DFT results

Compound  Symmetry  Case  Method  Remark  Computed band gap [eV]  experiment
Sn2As2Te5  P-3m1  -1.5% (0001) biaxial strain, out-of-plane dimension fixed  r2SCANh  doubtful  0.43  -
monoclinic NbTe2  C2/m  biaxial ε_∥ = -1.5%, (100) plane  r2SCAN meta-GGA  -  0.00  unstrained NbTe2 (C2/m): band gap 0 eV (a metal, no gap)
rhombohedral AgBiSe2  R-3m  -  WC  doubtful: the gap is so narrow that the bands may be crossed or inverted  0.07  AgBiSe2 (P-3m1): band gap 0.6 eV (at an unstated temperature)
Al2SbAs  R-3m  -  HSE06 hybrid DFT  -  0.60  -
CuAg5As2S8  C2  at 2 GPa  r2SCANh  -  1.47  -
Ba2N6BrCl  Pm  -  HSE06 hybrid DFT  -  5.37  -
Sn2MnSe3S3  Cm  -  HSE06 hybrid DFT  -  0.29  -
Pt5Cu7  Cm  +3% (001) biaxial strain, out-of-plane dimension fixed  DFT (PBEsol)  -  0.00  -